DFT results

NbWC (space group P4/nmm, tetragonal) | hybrid DFT (HSE06) | calculated energy band gap 0.0 eV
PtRh3 (space group P4/mmm, tetragonal), using the PtAu3 cell parameters | HISS | calculated energy band gap 0.0 eV
MgSc2Ru (space group P4/mmm, tetragonal), using the MgSc2Zr cell parameters | DFT (LDA) | calculated energy band gap 0.0 eV
Sr2TeH2 (space group I4/mmm, tetragonal) | hybrid DFT (HSE06) | calculated energy band gap 2.4 eV
Cs2Al2P2S (space group C2/m, monoclinic), under biaxial strain of +1% in the (001) plane | DFT (PBEsol) | calculated energy band gap 1.7 eV
SrZn2AgGa (space group I4mm, tetragonal), using the SrZn2InGa cell parameters | hybrid DFT (HSE06) | calculated energy band gap 0.0 eV
HgMg2S3 (space group Cm, monoclinic) | GAM | calculated energy band gap 1.4 eV
AgHgPTe4 (space group Pc) | DFT (PBEsol) | calculated energy band gap 0.3 eV
Ti2WSi6 (space group C222, orthorhombic) | N12-SX | calculated energy band gap 0.0 eV
LiCl2 (space group P-1) | hybrid DFT (HSE06) | calculated energy band gap 4.2 eV
NaMoTl2F6 (space group Fm-3m), +1% biaxial strain in the (111) plane | DFT (r2SCAN) | calculated energy band gap 1.7 eV
Be2ZnSe3 (space group Cc, monoclinic) | DD-r2SCANH | calculated energy band gap 4.1 eV
CaCl2 (space group Fm-3m) | hybrid DFT (HSE06) | calculated energy band gap 6.2 eV; vs experiment: CaCl2 (Pnnm): band gap = 10.5 eV (single crystal, XPS and quantum yield)
Mg2V2O7 (space group C2/m), -1.5% biaxial strain in the (100) plane | r2SCAN+D3(BJ) | calculated energy band gap 3.0 eV
Cu2In2S3Te (space group C2) | hybrid DFT (HSE06) | calculated energy band gap 1.2 eV
ordered CdS0.5Se0.5 (space group P-4m2, tetragonal) | SCAN | calculated energy band gap 1.1 eV
CsKBrI (space group R3m), -1% uniaxial strain along [0001] | hybrid DFT (HSE06) | calculated energy band gap 4.8 eV
WC-type molybdenum monophosphide, (11-20) plane strained biaxially by +2%, remaining dimensions unchanged | HISS | calculated energy band gap 0.0 eV; vs experiment: unstrained MoP (P-6m2): band gap = 0 eV (a metal, no gap)
EuPdGe3 (space group I4mm, tetragonal) | N12 | calculated energy band gap 0.0 eV
Ti3Ir2ZnGa2Al (space group Amm2, orthorhombic) | HISS | calculated energy band gap 0.0 eV
zinc metatitanate (space group Cmc21, orthorhombic) | HSE12 | calculated energy band gap 4.6 eV; vs experiment: ZnTiO3 (R-3): band gap = 3.1 eV
Ca3MgPSbI2 (space group Pm, monoclinic), using the Ca3MgPAsI2 cell parameters | hybrid DFT (HSE06) | calculated energy band gap 1.1 eV
LaPdCuZn (space group R3m, rhombohedral), (11-20) plane strained biaxially by -3.6%, remaining dimensions unchanged | DFT (r2SCAN) | calculated energy band gap 0.0 eV
SnZnSe2 (space group P63mc, hexagonal) | evGW@r2SCAN | calculated energy band gap 0.9 eV